MnFePd3Ni3 in P-4m2, tetragonal
functional: DFT-PBE
lattice constant a: 3.732 Å
lattice constant c: 7.546 Å
density: 9.578 g/cm³
mean distance to the nearest neighbour: 2.624 Å
shortest distance from Ni to its first shell of neighbours: 2.615 Å
longest distance from Ni to its first shell of neighbours: 2.678 Å

PdAs2O6 in P-31m, trigonal
functional: LAK
density of states within about 0.2 eV of the Fermi level: 0.464 states/eV per atom

Pb2CGe in R3m, rhombohedral
functional: DFT-PBE
energy of formation: 1.0 eV/atom

rock-salt TiN in Fm-3m, +1.5% biaxial strain in the (001) plane
functional: DFT-PBE
remark: without LO-TO splitting
top optical phonon: 522 cm-1

HfPdSiP in P4/nmm
functional: DFT-PBEsol
density of states within about 0.2 eV of the Fermi level: 0.577 states/eV per atom

Si2GeO6 in C222, orthorhombic, (010)-plane biaxial strain: -2%
functional: DFT-r2SCAN
remark: doubtful
hole mass (harmonic mean over directions): 2.938 m_e

Ga2NP in P3m1, -3.6% biaxial strain in the (0001) plane
functional: DFT-PBEsol
strain normal to the (0001) plane: 1.804 %

TiVCN in P4/mmm, tetragonal, uniaxially strained by +1% along [001]
functional: CHGNet 0.3.0 (machine-learned potential)
volume: 9 Å³/atom

HfZrN2 in P4/mmm, tetragonal, (100)-plane biaxial strain: +1%
functional: PET-OMAD-S (machine-learned potential)
volume: 12 Å³/atom

α-Zr
functional: DFT-PBEsol
density: 6.736 g/cm³
mean distance to the nearest neighbour: 3.152 Å
lattice constant a: 3.185 Å
lattice constant c: 5.119 Å
mean distance from the Zr site to its 12 nearest neighbours: 3.168 Å
observed: density = 6.5 g/cm³ (α), a = 3.23, c = 5.14 Å (α)

NiRu in R-3m, rhombohedral, fixed NiCu cell
functional: DFT-r2SCAN
density of states within about 0.2 eV of the Fermi level: 0.996 states/eV per atom
mean Fermi velocity: 4.616 10⁵ m/s
largest spin moment on one atom: 0.000 μB

SnZrSe3Te in P21/m, monoclinic
functional: MS2
remark: doubtful: it includes the strain energy of another functional's geometry
energy of formation: -0.8 eV/atom

Ga4Se3Te3 in Pm, monoclinic
functional: DFT-PBEsol
remark: doubtful: the gap is so narrow that the bands may be crossed or inverted
computed smallest direct gap: 0.089 eV

Co4GeSi3 in R3, rhombohedral, (0001)-plane biaxial strain: -1.5%
functional: GFN1-xTB (tight binding)
volume: 11 Å³/atom

bcc Fe, (001)-plane biaxial strain: +1%
functional: PET-OMat-S (machine-learned potential)
volume: 12 Å³/atom
observed: unstrained Fe (Im-3m): volume = 11.64 Å³/atom (10 K, diffraction)

Al4As3Sb in Cm, monoclinic, (010)-plane biaxial strain: +3%
functional: SevenNet-0+D3(BJ) (machine-learned potential)
volume: 25 Å³/atom

perovskite KCoF3
functional: DFT-PBEsol
density: 3.958 g/cm³
mean distance to the nearest neighbour: 2.177 Å
lattice constant a: 4.021 Å
mean distance from the Co site to its 6 nearest neighbours: 2.011 Å
observed: density = 3.821 g/cm³ (cubic perovskite, 298 K, X-ray density), a = 4.069 Å (perovskite, 298 K, cubic or pseudocubic cell)

zircon (ZrSiO4)
functional: WC
computed band gap: 4.5 eV
observed: band gap = 6.5 eV (body-centred tetragonal, approximate experimental value)

Ga2PAs in R3m, on the lattice of In2PAs
functional: DFT-PBE
lowest optical phonon at the zone centre (negative if imaginary): 74.05 cm⁻¹

Zn2ScAl3O8 in R-3m, rhombohedral
functional: DFT-PBEsol
static permittivity: 11

Li2O in Pn-3m, cubic
functional: DFT-PBEsol
remark: without LO-TO splitting
top optical phonon: 746 cm-1
observed: Li2O (antifluorite, Fm-3m): highest zone-centre phonon = 520 cm⁻¹ (powder, Raman spectroscopy)

InGaS2 in P-6m2, -1.5% uniaxial strain along [1-100]
functional: PET-OMAD-S+D3(BJ) (machine-learned potential)
volume: 22 Å³/atom

Sb2Se3, nanosheet, fixed Sb2S3 cell
functional: HSE03
ionization energy: 5.3 eV

hexagonal BN, uniaxially strained by -1% along [1-100]
functional: rev-vdW-DF2
remark: doubtful
hole mass (harmonic mean over directions): 0.951 m_e